First-principles data

In₄Ga₂PAs₅ (C2, no. 5), +0.75% (001) biaxial strain by GGA-PBEsol => mean atomic volume 26.0 Å^3/atom
InAl3O6 (Cm) by GGA-PBE => mean atomic volume 10.7 Å^3/atom
layered lithium cobaltate (R3̄m, no. 166), +2% (0001) biaxial strain by HSE => theoretical direct gap Eg,dir 4.261 eV
B2 ruthenium aluminide, -3% (001) biaxial strain by GGA-PBE => mean atomic volume 13.2 Å^3/atom; vs observed: unstrained RuAl (Pm-3m): volume 13.39 Å³/atom (diffraction)
InGaN₂ (R3m, no. 160) by GGA-PBE (remark: without LO-TO splitting) => maximum zone-center phonon frequency (no LO-TO splitting) 621 1/cm
InB₅N₄Sb₂ (Cm, no. 8) by GGA-PBE => theoretical bandgap 0.00 eV
rock-salt rubidium chloride (Fm3̄m, no. 225) by GGA-PBE (remark: without LO-TO splitting) => maximum zone-center phonon frequency (no LO-TO splitting) 103 1/cm; vs observed: RbCl (Fm-3m): highest zone-centre phonon 118 cm⁻¹ (film, far-infrared transmission)
RbPbI₂Br (Pmmm, no. 47), under 4 GPa pressure by GGA-PBEsol => mh* (harmonic average over directions) 0.249 m_e
WNbS₂Te₂ (P3m1, no. 156) by rVV10 => lattice parameter along the a axis 3.479 Å, unit cell dimension c 13.33 Å, density ρ 7.084 g/cc, mean nearest-neighbor separation 2.588 Å, smallest first-neighbour distance of tungsten 2.480 Å, distance from W to its farthest first-shell neighbor 2.769 Å
AlB₂N₃ (Cmc2₁, no. 36), +3.6% shear, axes [010] and [001] by GGA-PBE => mean nearest-neighbor separation 1.616 Å, smallest first-neighbour distance of boron 1.550 Å, distance from B to its farthest first-shell neighbor 1.655 Å
zinc thioaluminate (Fd3̄m, no. 227), +0.8% [110] uniaxial strain by HSE06@PBE => theoretical direct gap Eg,dir 3.361 eV
TaPbSe2 (P-6m2), -1% uniaxial strain along [11-20] by LDA => density of states within about 0.2 eV of the Fermi energy 0.403 states/eV per atom, ⟨vF⟩ 5.125 10⁵ m/s, strain energy 0.892 meV atom⁻¹, uniaxial stress (+ tensile, − compressive) -1.260 GPa
AsSbSTe₂, freestanding sheet by GGA-PBEsol (remark: doubtful) => valence band maximum below the vacuum level 5.76 eV
Ir₂PtNiSi₄ (Pm, no. 6) by revTPSS => density of states within about 0.2 eV of the Fermi energy 0.180 states/eV per atom
AlBP₂ (P3̄m1, no. 164), under 2 GPa pressure by PBE+D3(BJ) => density of states within about 0.2 eV of the Fermi energy 0.292 states/eV per atom
Ni4AgCuSn2 (P4/mmm) by PET-OMat-S (machine-learned potential) => bulk elastic modulus 141 GPa